Calculated properties

GGA-PBEsol predicts that VP (space group I41md) has a mean atomic volume of 12.9 A^3/atom. In experiments on VP (P63/mmc), the volume is 13.62 Å³/atom (diffraction).